Calculated properties

At the hybrid DFT (HSE06) level, MgLi2SnSe3Te [Cm] shows a computed band gap of 2.09 eV.
At the optB88-vdW level, Sc3Pd2Zn3Si [P-62m] shows a computed band gap of 0.00 eV.
Experiment gives Mn4N (Pm-3m) at ambient pressure a volume of 11.57 Å³/atom (diffraction). At the hybrid DFT (HSE06) level, antiperovskite Mn4N [Pm-3m] (at 6 GPa) shows a volume of 13.0 Å³/atom.
At the rev-vdW-DF2 level, cubic PdSr2 [Fm-3m] shows a bulk modulus of 30 GPa.
According to DD-PBE0, trigonal Ti3HfSi2C6 [P3m1] (under biaxial strain of +1.5% in the (0001) plane) has a computed smallest direct gap of 1.371 eV.
At the BEEF-vdW level, Ti2Ru2C3N [Cmmm] shows a volume of 10.3 Å³/atom.
According to DFT (LDA), SnSiO4 [Cmmm] has a volume of 9.7 Å³/atom.
According to DFT (PBEsol), Cu3TaS4 [P-43m] has a Poisson's ratio (Hill average) of 0.406, a longitudinal speed of sound in a polycrystal of 4.538 km/s, a transverse speed of sound in a polycrystal of 1.808 km/s and an elastic Debye temperature of 232.0 K.
At the DFT (r2SCAN) level, BaHOBr [P63mc] shows an energy of formation of -2.24 eV/atom.
At the DFT (r2SCAN) level, BaHBrCl [Pm] (remark: doubtful) shows a hole mass (harmonic mean over directions) of 1.136 m_e.
According to DFT (PBEsol), rhombohedral Mg2STe [R3m] (+3% shear deformation between [1-100] and [0001]) has a lowest optical phonon at the zone centre (negative if imaginary) of 24.90 cm⁻¹, a mean electronic relative permittivity of 5.077 and a long-wavelength refractive index (mean over directions) of 2.253.
At the PET-OMat-S (machine-learned potential) level, tetragonal KF2 [I4/mmm] shows a lowest optical phonon at the zone centre (negative if imaginary) of 79.86 cm⁻¹.
At the DFT (PBEsol) level, tetragonal PdNb2Ti3 [P4/mmm] shows a density of states within about 0.2 eV of the Fermi level of 1.278 states/eV per atom, a shear modulus (Hill average) of 41.67 GPa, a Young's modulus (Hill average) of 114.7 GPa, an elastic constant C11 of 193.9 GPa, an elastic constant C12 of 146.6 GPa and an elastic constant C13 of 123.0 GPa.
At the PBEsol+D3(BJ) level, monoclinic ZnAgRbS2 [C2/c] (remark: doubtful: it includes the strain energy of another functional's geometry) shows an energy of formation of -0.76 eV/atom.
In experiments on KIO3 (P1), the volume is 17.76 Å³/atom (diffraction). According to hybrid DFT (HSE06), orthorhombic KIO3 [Pmn21] has a volume of 18.3 Å³/atom.
According to MACE-MPA-0 (machine-learned potential), L12 Co3Ti (under biaxial strain of -3.6% in the (111) plane) has a lowest optical phonon at the zone centre (negative if imaginary) of 159.4 cm⁻¹.
According to r2SCAN+D3(BJ)-ATM, rhombohedral In2AlLaO6 [R-3] has a lowest optical phonon at the zone centre (negative if imaginary) of 104.9 cm⁻¹, a mean electronic relative permittivity of 3.749, a long-wavelength refractive index (mean over directions) of 1.936 and a birefringence (extraordinary less ordinary index) of -0.026.
At the hybrid DFT (HSE06) level, tetragonal InCuSc2 [P4/mmm] (pressure: 1 GPa) shows a lowest optical phonon at the zone centre (negative if imaginary) of 111.0 cm⁻¹.
At the DFT (PBEsol) level, orthorhombic In3P2Sb [Imm2] shows an energy of formation of -0.14 eV/atom.
According to rigid-ion Morse (force field), cubic Mg3BaO4 [Pm-3m] (remark: doubtful: the cell and its end members may not have kept one structure) has an energy of mixing from MgO and BaO in the Fm-3m structure of 584.1 meV/atom.
At the DFT (PBEsol) level, In2P2S2TeSe5 [P1] shows a bulk modulus of 20 GPa.
At the HSE06+D3(BJ) level, hexagonal GeSiC2 [P-6m2] (+1% axial strain in the [11-20] direction) shows a computed band gap of 2.06 eV.
According to DFT (r2SCAN), Mg2Pb3S5 [R-3m] (-2% uniaxial strain along [1-100]) has a volume of 22.8 Å³/atom.
According to DFT (r2SCAN), tetragonal GaFe6Ge [P4/mmm] has a density of states within about 0.2 eV of the Fermi level of 0.441 states/eV per atom, a spin polarisation near the Fermi level of 11.30 % and a largest spin moment on one atom of 2.663 μB.